{"formula": "Y2ZnAl", "sg": "P4/mmm, #123", "xc": "SOGGA", "density of states within about 0.4 eV of the Fermi energy [states/eV per atom]": 0.660}
{"formula": "RuIr3", "sg": "I4/mmm", "xc": "GGA-PBEsol", "density of states within about 0.4 eV of the Fermi energy [states/eV per atom]": 0.879}
{"formula": "Rb2NaCrF6", "sg": "Fm-3m", "xc": "r²SCAN+rVV10", "average volume per atom [Å3/atom]": 14.5, "lab value": "volume 14.91 Å³/atom (diffraction)"}
{"formula": "Rh2Co", "sg": "P-3m1, #164", "case": "(10-10) surface, d_slab = 9.1 Å", "xc": "PET-OMat-S (machine-learned potential)", "surface energy σ [J/m^2]": 2.27}
{"formula": "Rb2CdO2", "sg": "Pbcn", "case": "(001) surface, 12.6 Å film", "xc": "HSE", "ionisation energy [eV]": 3.67}
{"formula": "Co8Ga", "sg": "I4/mmm", "case": "(001) surface, 7.0 Å film", "xc": "r²SCAN", "WF [eV]": 4.38}
{"formula": "NiRhF6", "sg": "R-3", "case": "(10-10) surface, 5.7 Å film", "xc": "DFT-LDA", "surface energy σ [J/m^2]": 0.88}
{"formula": "Mo3FeAl2C2", "sg": "Cm, #8", "xc": "GGA-PBEsol", "average volume per atom [Å3/atom]": 12.4}
{"formula": "MgAg3Zn3", "case": "(0001) film, about 9 Å thick (on the ordered crystal's own axes), with Au for the outermost Ag", "xc": "r²SCAN", "calculated electronic band gap [eV]": 0.00}
{"formula": "Ba2PbF6", "sg": "Immm, #71", "xc": "r²SCAN+rVV10", "average volume per atom [Å3/atom]": 18.6}
{"formula": "LiBa5Nb4O15", "sg": "R-3m", "xc": "PBEsol+DMFT", "maximum long-time d-shell magnetic moment in the paramagnetic phase [μB]": 0.212, "largest equal-time local magnetic moment of any d shell [μB]": 1.413}
{"formula": "thiospinel FeRh2S4", "xc": "OFR2", "remark": "doubtful: it includes the strain energy of another functional's geometry", "E_f [eV/atom]": -0.53}
{"formula": "SrZnO2", "sg": "P3_121, #152", "case": "(10-10) surface, d_slab = 11.4 Å", "xc": "r²SCAN+D3(BJ)", "surface energy σ [J/m^2]": 1.25}
{"formula": "MnAs2F12", "sg": "P-1, #2", "case": "sheet, 1L nanosheet", "xc": "HSE", "maximum local spin moment [μB]": 4.481}
{"formula": "TiMo2TaS8", "sg": "P-6m2, #187", "case": "selenium replacing sulfur (SeS) (site 1 of 4), 12.5% Se doping", "xc": "PBEsol+DMFT", "maximum long-time d-shell magnetic moment in the paramagnetic phase [μB]": 0.051, "largest equal-time local magnetic moment of any d shell [μB]": 1.743}
{"formula": "Te2SeO7", "sg": "Pmn21", "xc": "r²SCAN+D3(BJ)", "a-axis lattice constant [Å]": 8.608, "unit-cell edge length b [Å]": 7.378, "c-axis lattice parameter [Å]": 4.792, "mass density [g/cm3]": 4.869, "mean nearest-neighbour (NN) spacing [Å]": 1.775, "avg. interlayer spacing [Å]": 7.378, "lab value": "density 4.85 g/cm³ (X-ray diffraction)"}
{"formula": "Sc4IrCu2In", "sg": "R-3m, #166", "case": "(11-20) surface, d_slab = 4.6 Å", "xc": "HSE", "remark": "doubtful: it includes the strain energy of another functional's geometry", "surface energy σ [J/m^2]": 1.24}
{"formula": "MgLa12In3", "sg": "P4/mmm", "xc": "GGA-PBEsol", "density of states within about 0.4 eV of the Fermi energy [states/eV per atom]": 1.268, "GH [GPa]": 21.23, "aggregate Young's modulus Y (VRH) [GPa]": 54.21, "second-order elastic constant C11 [GPa]": 60.77, "second-order elastic constant C12 [GPa]": 30.74, "second-order elastic constant C13 [GPa]": 30.00}
{"formula": "W3ZrS6Te2", "sg": "Imm2, #44", "xc": "rev-vdW-DF2", "density of states within about 0.4 eV of the Fermi energy [states/eV per atom]": 0.412}
{"formula": "ErCu2Si2", "sg": "I4/mmm, #139", "case": "(1 0 0) surface, d_slab = 5.9 Å", "xc": "HSE", "remark": "doubtful", "WF [eV]": 4.19}
{"formula": "Ba3Sc2ZrO9", "sg": "P-3m1, #164", "case": "neutral oxygen interstitial (O_i), 30 atoms/cell", "xc": "OFR2", "density of states within about 0.4 eV of the Fermi energy [states/eV per atom]": 0.737}
{"formula": "B-Nb2O5", "sg": "C2/c", "case": "V substituting for Nb, 1 in 8", "xc": "r²SCAN", "substitution energy E_sub [eV]": 1.77}
{"formula": "MgNiO3", "sg": "Pnma, #62", "xc": "SevenNet-0 (machine-learned potential)", "GH [GPa]": 42.51, "aggregate Young's modulus Y (VRH) [GPa]": 112.7, "Poisson's ratio from the Hill-averaged bulk and shear moduli": 0.326, "longitudinal sound velocity vl (polycrystalline) [km s⁻¹]": 5.970, "shear sound speed (polycrystalline) [km s⁻¹]": 3.036, "Debye temperature (elastic) [K]": 479.4}
{"formula": "BeAg2I4", "sg": "I-42m", "case": "Br substituting for I, 5% Br", "xc": "DD-RSH-CAM", "calculated widest DOS gap near the Fermi level EF [eV]": 4.651, "calculated energy separation between the highest filled and lowest empty states [eV]": 4.651}